Compound, Space group, System, Method, Remark, Result, lab value
tetragonal GaBP2, P-4m2, -1% isotropic strain within the (001) plane, rSCAN, -, strain-induced change in total energy 2.387 meV/atom; average in-plane stress (tensile positive) -2.401 GPa, -
MgHg, Pm-3m, -, DFT (PBEsol), -, bulk modulus 56 GPa, -
galena (PbS), -, -, DFT (LDA), -, volume per atom 25 Å^3/atom, "volume = 26.06 Å³/atom (250 K, diffraction)"
orthorhombic Pd2V, Immm, keeping the TaPd2 lattice, DFT (r2SCAN), -, N(E) within ~0.2 eV of EF 0.933 states/eV per atom; mean Fermi velocity ⟨vF⟩ 3.536 10⁵ m/s, -
cubic V2Mo, Fd-3m, keeping the TaV2 lattice, DFT (PBEsol), -, mean nearest-neighbour distance 2.636 angstrom; mean bond length between the Mo site and its 16 nearest neighbours 2.955 angstrom, -
hexagonal Nb2HfZrN4, P-6m2, -, DFT (LDA), -, N(E) within ~0.2 eV of EF 0.361 states/eV per atom, -
cubic TlSr, Pm-3m, -, DFT (PBEsol), -, volume per atom 33 Å^3/atom, volume = 32.92 Å³/atom (diffraction)
antiperovskite MgCNi3, -, -, DFT (LDA), -, N(E) within ~0.2 eV of EF 0.841 states/eV per atom, -
BeZn3Se4, P-43m, -, PET-OMAD-S (machine-learned potential), -, bulk modulus 65 GPa, -
NaCl-type NaBr, -, +2% axial strain along [001] at fixed cross-section, DFT (r2SCAN), -, strain-induced change in total energy 1.365 meV/atom; uniaxial stress σ (positive in tension) 0.949 GPa, -
Zn2STe, R3m, -, DFT (PBEsol), -, volume per atom 23 Å^3/atom, -
hexagonal diamond Si, -, +1.6% axial strain in the [11-20] direction, hybrid DFT (HSE06), -, computed Eg (direct) 1.501 eV, "unstrained Si (Fd-3m): smallest direct gap = 3.4 eV (298 K, at Γ)"
trigonal TiSiC2, P3m1, -, MACE-MPA-0 (machine-learned potential), -, lowest zone-center optical phonon frequency (negative if imaginary) 188.4 1/cm, -
MgHgSe2, P-4m2, -, DFT (PBEsol), -, crystal density 5.777 g/cc; mean nearest-neighbour distance 2.594 angstrom; lattice parameter a 4.306 angstrom; length of lattice vector c 5.933 angstrom; mean bond length between the Hg site and its 4 nearest neighbours 2.659 angstrom, -
tetragonal RbCsBr2, P4/mmm, -, DFT (PBEsol), -, polycrystalline shear modulus in the Voigt-Reuss-Hill approximation 6.16 GPa; VRH-averaged elastic modulus E 15.98 GPa; highest Γ-point phonon frequency of the simulation cell 90.03 1/cm; energy relative to the composition-weighted average of RbBr and CsBr in their Fm-3m forms 9.256 meV/atom; Poisson's ratio (Hill) 0.297; polycrystalline longitudinal sound velocity 2.432 km/s, -
TiMoAlC, P63mc, -, DFT (PBE), -, N(E) within ~0.2 eV of EF 0.431 states/eV per atom, -
trigonal AlBP2, P3m1, -, DFT (PBEsol), -, Debye characteristic temperature from elastic data 686.3 K, -
AlB2-type LuB2, P6/mmm, -, DFT (r2SCAN), -, ρ(300 K) 10 μΩ-cm, -
B1 CsCl, -, -, DFT (r2SCAN), -, volume per atom 43 Å^3/atom, volume = 43.24 Å³/atom (diffraction)
trigonal Au3Ag, P-3m1, -, DFT (r2SCAN), -, N(E) within ~0.2 eV of EF 0.267 states/eV per atom; mean Fermi velocity ⟨vF⟩ 13.43 10⁵ m/s, -
wurtzite BP, -, -, GW (G0W0 from PBE), -, computed energy band gap 1.6 eV, BP (F-43m): band gap = 2.0 eV (298 K)
MoPt2-type VPt2, Immm, -, optB88-vdW, -, computed energy band gap 0.0 eV, -
3C-Ag, -, "+1.5% equibiaxial strain in (001), other strain components zero", DFT (PBE), -, in-plane ρλ product 8.806 10⁻¹⁶ Ω m²; c-axis resistivity–mean free path product 8.813 10⁻¹⁶ Ω m²; strain-induced change in total energy 4.427 meV/atom; average in-plane stress (tensile positive) 2.620 GPa, -
Li3As, P63/mmc, +2% uniaxial strain along [0001], PBEsol+D3(BJ), -, computed energy band gap 0.4 eV, -
LiAg2Si, Fm-3m, -, PET-OMAD-S (machine-learned potential), -, bulk modulus 88 GPa, -
hcp Y, -, -, DFT (LDA), -, volume per atom 30 Å^3/atom, volume = 33.79 Å³/atom (diffraction)
trigonal AlGa2P3, P3m1, -, DFT (PBEsol), -, ΔHf -0.5 eV/atom, -
β-cristobalite SiO2, I-42d, +2% axial strain in the [001] direction, PET-OMAD-S+D3(BJ) (machine-learned potential), -, volume per atom 15 Å^3/atom, unstrained SiO2 (P3221): volume = 12.57 Å³/atom (diffraction)
zinc-blende CdTe, F-43m, "+1% biaxial strain in the (001) plane, other dimensions held", PET-MAD-S 1.6+D3(BJ) (machine-learned potential), -, strain-induced change in total energy 1.729 meV/atom; average in-plane stress (tensile positive) 0.772 GPa, -
C16 CuAl2, -, at a pressure of 3 GPa, PET-OMAD-S (machine-learned potential), without LO-TO splitting, highest-frequency Γ mode without LO–TO splitting 338 1/cm, -
L12 Rh3Nb, -, -, PBE+SOC, -, volume per atom 15 Å^3/atom, volume = 14.34 Å³/atom (diffraction)
hexagonal SnCsAs, P63mc, -, DFT (LDA), -, ΔHf -0.4 eV/atom, -